Computed values

Q: What does PBEsol give for Cd2Zn3S4Se (space group R3m)?
A: The hole mass (harmonic mean over directions) is 0.298 m_e.

Q: What does LDA give for Mn₃NiCu₂Al₆ (space group P2/m, #10) (at 6 GPa)?
A: The density of states within about 0.4 eV of the Fermi level is 0.523 states/eV per atom, the spin polarisation near the Fermi level is -28.41 % and the largest spin moment on one atom is 1.908 μB.

Q: What does PBEsol give for ordered Si₂.₅Ge₀.₅C₂ (space group Cm, #8) (-0.5% uniaxial strain along [100])?
A: The longest distance from Si to its first shell of neighbours is 1.952 Å and the mean transverse strain is 0.098 %.

Q: What does PET-OMat-S (machine-learned potential) give for ordered Ge₀.₅Si₀.₅O₂ (space group I4₁md, #109) (+1.5% uniaxial strain along [001])?
A: The energy relative to the unstrained cell is 2.783 meV/atom and the uniaxial stress, positive in tension is 6.648 GPa.

Task: estimate the PBEsol+D3(BJ) result for a two-dimensional structure of ordered In₀.₅Ga₀.₅Se.
Answer: theoretical smallest direct gap 1.801 eV

Experiment gives unstrained Cs2SrV4O12 (P4/mmm) a = 7.918, c = 5.578 Å (diffraction).
Q: What does r2SCAN give for Cs₂SrV₄O₁₂ (space group P4/mmm, #123) (+1.5% uniaxial strain along [001])?
A: The lattice constant a is 7.899 Å, the lattice constant c is 5.713 Å, the density is 3.490 g/cm³, the mean distance to the nearest neighbour is 1.898 Å, the shortest distance from Sr to its first shell of neighbours is 2.624 Å and the longest distance from Sr to its first shell of neighbours is 2.624 Å.

Q: What does LDA give for a sheet of SbInSeTe2 (on the lattice of SbBiSeTe2) (remark: doubtful)?
A: The ionization energy is 5.1 eV.

Q: What does PBEsol give for GaAlN2 (space group P3m1) (+2% uniaxial strain along [0001])?
A: The static permittivity is 10.

Task: estimate the PBE result for La₂RuTiO₆ (space group Fm3̄m, #225) (at 15 GPa).
Answer: theoretical band gap 0.0 eV

Q: What does PBE+D3(BJ) give for CdI2-type hafnium diselenide (+1% biaxial strain in the (0001) plane) (remark: without LO-TO splitting)?
A: The top optical phonon is 215 cm-1.

Task: estimate the rev-vdW-DF2 result for SnCd₄S₄Se (space group R3m, #160) (remark: doubtful).
Answer: volume 22 Å³/atom

Task: estimate the PBE result for ordered In₀.₅Ga₀.₅Se₀.₂₅Te₀.₇₅ (space group Fmm2, #42) (remark: without LO-TO splitting).
Answer: top optical phonon 234 cm-1

Q: What does HSE06@PBE give for AlBN2 (space group C2/m)?
A: The theoretical smallest direct gap is 4.397 eV.

Task: estimate the PBE+U result for Sr₃IrFeO₆ (space group R3̄c, #167).
Answer: volume 14 Å³/atom

Task: estimate the PBEsol result for Zn₃InAlO₆ (space group R3m, #160) (+1% uniaxial strain along [0001]) (remark: without LO-TO splitting).
Answer: top optical phonon 658 cm-1

Q: What does PBEsol give for Ta₅NbN₆ (space group P6̄, #174) (+2.4% uniaxial strain along [11-20], other dimensions held)?
A: The mean distance to the nearest neighbour is 2.089 Å, the shortest distance from N to its first shell of neighbours is 2.047 Å and the longest distance from N to its first shell of neighbours is 2.189 Å.

Task: estimate the PBE+U result for Eu₃AsBr₃ (space group I4₁32, #214).
Answer: energy of formation -2.1 eV/atom

Q: What does r2SCAN give for thortveitite-type manganese pyrophosphate (space group C2/m, #12) (at 3 GPa) (remark: doubtful)?
A: The mean electron mass is 2.35 m_e.

Task: estimate the MACE-MPA-0 (machine-learned potential) result for Ba3Ru2O7 (space group I4/mmm).
Answer: shear modulus (Hill average) 46.90 GPa, Young's modulus (Hill average) 123.4 GPa, elastic constant C11 157.4 GPa, elastic constant C12 79.98 GPa, elastic constant C13 87.16 GPa and elastic constant C33 186.9 GPa

Q: What does r²SCAN+D3(BJ) give for CuSn3O4 (space group P4mm)?
A: The lattice constant a is 3.803 Å, the lattice constant c is 9.030 Å, the density is 6.150 g/cm³, the mean distance to the nearest neighbour is 2.114 Å, the shortest distance from Sn to its first shell of neighbours is 2.209 Å and the longest distance from Sn to its first shell of neighbours is 2.231 Å.

Q: What does PBEsol give for ZrSiC₂ (space group P3m1, #156)?
A: The mean electron mass is 0.53 m_e.

Task: estimate the LDA result for MoAg (space group P4/mmm, #123) (+2.4% biaxial strain in the (001) plane) (remark: doubtful).
Answer: energy relative to the unstrained cell 20.66 meV/atom

Q: What does HSE06@PBE give for Sb₂Te₂S (space group R3m, #160)?
A: The theoretical smallest direct gap is 0.639 eV.

Task: estimate the HSE06+D3(BJ) result for a two-dimensional structure of SnSTe.
Answer: theoretical band gap 0.0 eV

Q: What does PBE give for WMo (space group Cmmm) (+2% biaxial strain in the (010) plane) (remark: without LO-TO splitting)?
A: The top optical phonon is 229 cm-1.

Q: What does PET-OMat-S (machine-learned potential) give for β1-NiZn (space group P4/mmm, #123) (-1.5% uniaxial strain along [100])?
A: The energy relative to the unstrained cell is 1.046 meV/atom and the uniaxial stress, positive in tension is -1.875 GPa.

Q: What does MACE-MPA-0 (machine-learned potential) give for RuCoNiGe₆ (space group P3m1, #156)?
A: The lowest optical phonon at the zone centre (negative if imaginary) is 53.45 cm⁻¹.

Task: estimate the PBE result for Hf₄Fe₅Ni₃ (space group P6₃/mmc, #194).
Answer: energy of formation -0.4 eV/atom

Q: What does r2SCAN give for a two-dimensional structure of gallium(II) sulfide?
A: The electron affinity is 3.6 eV.

Task: estimate the PBE result for a two-dimensional structure of WReS₃Se.
Answer: density of states within about 0.2 eV of the Fermi level 0.541 states/eV per atom

Task: estimate the PET-MAD-S 1.6 (machine-learned potential) result for Na3AsSe3 (space group P213) (+1.2% biaxial strain in the (001) plane).
Answer: volume 26 Å³/atom

Task: estimate the PBE+rVV10L result for Ba₂ZrPbO₆ (space group Fm3̄m, #225) (-3% biaxial strain in the (001) plane, other dimensions held) (remark: doubtful).
Answer: mean electron mass 0.37 m_e